MgSiP2 (No. 122), temperature: 300 by Boltzmann equation in PET-MAD, on a structure that the potential relaxed and DFT didn't => share of the lattice thermal conductivity that is tunnelling between modes at 300 K by the Boltzmann equation in a learned potential 0.94 %, share of the heat-carrying phonons' scattering that is by four-phonon collisions at 300 K by the Boltzmann equation in a learned potential 6.1 %, free path beyond which half of the heat is carried at 300 K by the Boltzmann equation in a learned potential 200.0 nm, lattice thermal conductivity along a at 300 K by the Boltzmann equation in a learned potential 30.05 W/(m K), lattice thermal conductivity along b at 300 K by the Boltzmann equation in a learned potential 30.05 W/(m K), lattice thermal conductivity along c at 300 K by the Boltzmann equation in a learned potential 28.57 W/(m K)
Pr2MnZrO6 (P21/c) by r2SCAN+U => bulk modulus 154 GPa
Li2ZnSnS4 (Pmn21) by DFT-r2SCAN => electronic permittivity 4.63, lowest optical vibration at Γ 57 cm⁻¹, highest vibration at Γ, with the longitudinal shift 425 cm⁻¹, mean frequency of the polar vibrations 207 cm⁻¹
Hf3O (R-3c), (11-26) surface by DFT-PBEsol => work function 3.47 eV
Cu2Mg3(AsO4)4 (No. 1) by r2SCAN+U => volume 12.3 Å³/atom
SrNi4O8 (R-3m) by r2SCAN+U, with HSE06's ε∞ => highest vibration at Γ, with the longitudinal shift 673 cm⁻¹, static birefringence 1.25
BaCu2GeSe4 (No. 152) by r2SCAN+rVV10 => volume 24.6 Å³/atom
PaPt2Al(111) surface (No. 225) by DFT-r2SCAN => work function 4.18 eV
Bi2O2S (No. 58) by DFT-HSE06 => calculated least direct gap 2.04 eV
TaBSe (R-3m) by vdW-DF-cx => energy of formation -0.84 eV/atom
CrSnSbO6 (P42nm) by r2SCAN+U => net moment 0.00 μB/atom
zircon-type YVO4, element: O by harmonic phonons in HSE06 (as a correction to r2SCAN's) => root-mean-square displacement of O along one axis at 0 K by HSE06 0.0601 Å, root-mean-square displacement of O along one axis at 298 K by HSE06 0.094 Å
Al2Te3 (Cc) by r2SCAN+rVV10 => density 4.55 g/cm³, energy above competing phases 5 meV/atom, cohesive energy 3.52 eV/atom; vs expt.: Al2Te3 (hexagonal): density 4.5 g/cm³ (298 K); Al2Te3 (phase not stated): cohesive energy 3.36 eV per atom (heats of formation)
AgInSiS4 (No. 82) by DFT-r2SCAN => electronic permittivity 5.49
CePd2Al3 (No. 191) by DFT-r2SCAN => largest atomic moment 0.86 μB, magnetisation 0.00 T, size of the spin polarisation at Fermi level 0.00 %, lead of parallel spins over the best other order -28 meV per magnetic atom; vs expt.: ordered moment 0.38 μB (for Ce, neutron diffraction)
SrV13O18 (No. 1) by r2SCAN+U => density 5.06 g/cm³, energy above competing phases 3 meV/atom
Bi2GeS4 (No. 166) by HSE06+D3 => net moment 0.00 μB/atom
Cs6PbSe4 (No. 186) by r2SCAN+rVV10 => bulk modulus 14 GPa
211 MAX phase Ta2AlC(10-11) surface by DFT-r2SCAN => surface energy 2.52 J/m2
BaCu2GeS4 (No. 152) by derived from AMSET without the carriers' screening of phonons (r2SCAN's bands fitted to HSE06's, with spin-orbit coupling), and from the phonons' Boltzmann equation (r2SCAN) => peak figure of merit with electrons at 600 K for the lattice scaled from 300 K 0.411
InSb3Se6(11-20) surface (No. 160) by r2SCAN+rVV10 => surface energy 0.48 J/m2
NbSbO5 (No. 15) by DFT-r2SCAN => shear modulus 101 GPa, Young's modulus 259 GPa
Ba3AlP3 (No. 64) by strained cells' levels (r2SCAN, without spin-orbit coupling) => electrons' deformation potential 3.2 eV
AcAsO (No. 17) by DFT-HSE06 => calculated band gap 1.09 eV
ZnGaAlTe4 (I-4) by DFT-r2SCAN => calculated band gap 1.45 eV
B1 InN by HSE06 with spin-orbit coupling where it matters, over all directions => mean electron mass 0.11 m_e; vs expt.: InN (wurtzite, P63mc): electron mass 0.07 m_e (band-edge, recommended value)
AlSbO3 (R-3) by HSE06+D3 => volume 13.3 Å³/atom
ScBC (P63/mmc) by DFT-r2SCAN => volume 8.9 Å³/atom
chalcopyrite ZnSnP2 (I-42d), temperature: 600, bands: hse06, carriers: electrons, doping: 19 by AMSET without the carriers' screening of phonons (r2SCAN's bands fitted to HSE06's, with spin-orbit coupling) => share of polar phonons in the pure crystal's scattering of electrons at 600 K 89 %, rate at which polar phonons scatter electrons in the pure crystal at 600 K 17.1 per ps, conductivity with 10¹⁹ electrons per cm³ at 600 K by AMSET 407 S/cm, Seebeck coefficient with 10¹⁹ electrons per cm³ at 600 K by AMSET -218 μV/K
TiVSnC (P-3m1) by DFT-r2SCAN => energy of formation -0.59 eV/atom
ZrFeAl (No. 63) by DFT-r2SCAN (remark: the magnetic order is undecided) => net moment 0.00 μB/atom
B1 LuS by DFT-r2SCAN => energy of formation -2.07 eV/atom; vs expt.: formation enthalpy -2.159 eV/atom (powder, 298 K, Knudsen effusion mass spectrometry with Gibbs-Duhem integration)